Calculated properties

trigonal ordered AlP0.5As0.5 (space group P3m1, trigonal)
functional: PBEsol
GH: 40.91 GPa
Young's modulus E in the Hill approximation: 104.7 GPa
C11: 139.8 GPa
C12: 55.54 GPa
C13: 40.72 GPa

monoclinic ordered InP0.5As0.5 (space group Pm, monoclinic)
functional: GFN1-xTB (tight binding)
GH: 18.79 GPa
Young's modulus E in the Hill approximation: 51.04 GPa
Voigt-Reuss-Hill Poisson ratio ν_VRH: 0.358
calculated Vickers hardness (empirical relation): 2.838 GPa
polycrystalline P-wave velocity: 4.079 km s⁻¹
transverse wave speed cT in a polycrystalline solid: 1.917 km s⁻¹

Li2HfMoO6 (space group R3)
functional: PET-OMat-S (machine-learned potential)
GH: 72.68 GPa
Young's modulus E in the Hill approximation: 179.6 GPa
C11: 198.6 GPa
C12: 45.57 GPa
C13: 77.73 GPa
C33: 229.7 GPa

trigonal ordered Cd0.5Hg0.5Se0.5Te0.5 (space group P3m1, trigonal)
functional: Stillinger-Weber (force field)
GH: 19.84 GPa
Young's modulus E in the Hill approximation: 52.17 GPa
C11: 74.70 GPa
C12: 34.51 GPa
C13: 31.24 GPa
C33: 78.87 GPa

face-centered cubic Cu
functional: GFN1-xTB (tight binding)
GH: 20.13 GPa
Young's modulus E in the Hill approximation: 55.26 GPa
C11: 89.14 GPa
C12: 63.76 GPa
C44: 27.44 GPa
experimental value: shear modulus = 44 GPa (approximate value), Young's modulus = 130 GPa (fcc), C11 = 170 GPa (fcc), C12 = 122 GPa (cubic, single crystal, 298 K, adiabatic), C44 = 75 GPa (cubic, single crystal, 298 K)

Ni3Au3Sn2 (space group Pm)
functional: PET-OMat-S (machine-learned potential)
GH: 23.09 GPa
Young's modulus E in the Hill approximation: 64.94 GPa
Voigt-Reuss-Hill Poisson ratio ν_VRH: 0.406
polycrystalline P-wave velocity: 3.381 km s⁻¹
transverse wave speed cT in a polycrystalline solid: 1.342 km s⁻¹
Debye temperature derived from elastic moduli: 178.7 K

Mg2PBr (space group R3m)
functional: PET-OMat-S+D3(BJ) (machine-learned potential)
GH: 10.74 GPa
Young's modulus E in the Hill approximation: 28.99 GPa
C11: 68.10 GPa
C12: 43.19 GPa
C13: 13.29 GPa
C33: 39.57 GPa

monoclinic In2BiSbTe4 (space group C2/m, monoclinic)
functional: PBEsol
GH: 25.28 GPa
Young's modulus E in the Hill approximation: 62.58 GPa
Voigt-Reuss-Hill Poisson ratio ν_VRH: 0.238
polycrystalline P-wave velocity: 3.224 km s⁻¹
transverse wave speed cT in a polycrystalline solid: 1.891 km s⁻¹
Debye temperature derived from elastic moduli: 197.7 K

CdI2-type HfS2
functional: PBE+D3(BJ)
GH: 28.75 GPa
Young's modulus E in the Hill approximation: 69.62 GPa
C11: 146.5 GPa
C12: 27.15 GPa
C13: 8.37 GPa

NaNbO2 (space group P63/mmc)
functional: PBE
GH: 86.88 GPa
Young's modulus E in the Hill approximation: 216.9 GPa
C11: 353.0 GPa
C12: 104.5 GPa
C13: 29.55 GPa

monoclinic InGa2Al3P6 (space group Cm, monoclinic)
functional: GFN1-xTB (tight binding)
GH: 35.53 GPa
Young's modulus E in the Hill approximation: 91.36 GPa

rock-salt GeTe
functional: PBEsol
GH: 46.10 GPa
Young's modulus E in the Hill approximation: 109.0 GPa
total-energy difference E − E_R3m: 9.84 meV/atom
experimental value: GeTe (R3m): shear modulus = 20 GPa (resonant ultrasound spectroscopy at room temperature), Young's modulus = 50.9 GPa (resonant ultrasound spectroscopy at room temperature)

orthorhombic In3PAs2 (space group Imm2, orthorhombic)
functional: GFN1-xTB (tight binding)
GH: 17.43 GPa
Young's modulus E in the Hill approximation: 47.50 GPa
Voigt-Reuss-Hill Poisson ratio ν_VRH: 0.362
calculated Vickers hardness (empirical relation): 2.633 GPa
polycrystalline P-wave velocity: 3.908 km s⁻¹
transverse wave speed cT in a polycrystalline solid: 1.816 km s⁻¹

2H-WSe2 (space group P63/mmc)
functional: rVV10
GH: 33.87 GPa
Young's modulus E in the Hill approximation: 83.35 GPa
C11: 176.1 GPa
C12: 37.74 GPa
C13: 14.04 GPa
experimental value: WSe2 (P63/mmc): Young's modulus = 258.6 GPa (monolayer)

InGa3Se4 (space group P3m1)
functional: PET-OMat-S+D3(BJ) (machine-learned potential)
GH: 18.31 GPa
Young's modulus E in the Hill approximation: 45.91 GPa
C11: 83.23 GPa
C12: 25.64 GPa
C13: 11.89 GPa
C33: 38.84 GPa

face-centered cubic Ti
functional: GFN1-xTB (tight binding)
GH: 61.58 GPa
Young's modulus E in the Hill approximation: 162.9 GPa
C11: 222.5 GPa
C12: 118.4 GPa
C44: 68.89 GPa
experimental value: Ti (P63/mmc): shear modulus = 43.8 GPa (293 K, isotropic aggregate); Ti (hcp, P63/mmc): Young's modulus = 116 GPa

tetragonal Sr2HfSnO6 (space group P4/m, tetragonal)
functional: MACE-MPA-0 (machine-learned potential)
GH: 89.64 GPa
Young's modulus E in the Hill approximation: 222.9 GPa
C11: 240.3 GPa
C12: 87.20 GPa
C13: 87.72 GPa
C33: 304.5 GPa

rhombohedral Cu2SnWO6 (space group R-3, rhombohedral)
functional: PET-OMat-S (machine-learned potential)
GH: 79.01 GPa
Young's modulus E in the Hill approximation: 206.3 GPa
Voigt-Reuss-Hill Poisson ratio ν_VRH: 0.305
polycrystalline P-wave velocity: 6.081 km s⁻¹
transverse wave speed cT in a polycrystalline solid: 3.218 km s⁻¹
Debye temperature derived from elastic moduli: 475.3 K

YScN2 (space group P4/mmm)
functional: PBEsol
GH: 141.3 GPa
Young's modulus E in the Hill approximation: 338.4 GPa
C11: 372.8 GPa
C12: 93.77 GPa
C13: 90.86 GPa
C33: 381.2 GPa

tetragonal ordered In0.25Ga0.75As (space group P-4m2, tetragonal)
functional: PET-OMat-S+D3(BJ) (machine-learned potential)
GH: 32.79 GPa
Young's modulus E in the Hill approximation: 83.90 GPa
C11: 112.8 GPa
C12: 27.35 GPa
C13: 49.11 GPa
C33: 93.83 GPa

rhombohedral ordered CdSn0.5Ge0.5O3 (space group R3, rhombohedral)
functional: PBEsol
GH: 80.36 GPa
Young's modulus E in the Hill approximation: 208.2 GPa
C11: 330.8 GPa
C12: 148.4 GPa
C13: 108.7 GPa

trigonal CdZn5S6 (space group P3m1, trigonal)
functional: LDA
GH: 32.10 GPa
Young's modulus E in the Hill approximation: 85.12 GPa
C11: 124.3 GPa
C12: 61.70 GPa
C13: 51.51 GPa

monoclinic Ca4CSeI2 (space group C2/m, monoclinic)
functional: PBE
GH: 21.96 GPa
Young's modulus E in the Hill approximation: 54.01 GPa
Voigt-Reuss-Hill Poisson ratio ν_VRH: 0.230
polycrystalline P-wave velocity: 4.091 km s⁻¹
transverse wave speed cT in a polycrystalline solid: 2.424 km s⁻¹

hexagonal GaAs (space group P63mc, hexagonal), using the InAs cell parameters
functional: PBEsol
remark: doubtful
GH: 29.40 GPa
Young's modulus E in the Hill approximation: 61.76 GPa
C11: 64.03 GPa
C12: 5.89 GPa
C13: -1.49 GPa
C33: 72.15 GPa
experimental value: unstrained GaAs (F-43m): shear modulus = 47 GPa (polycrystal, 298 K), Young's modulus = 116 GPa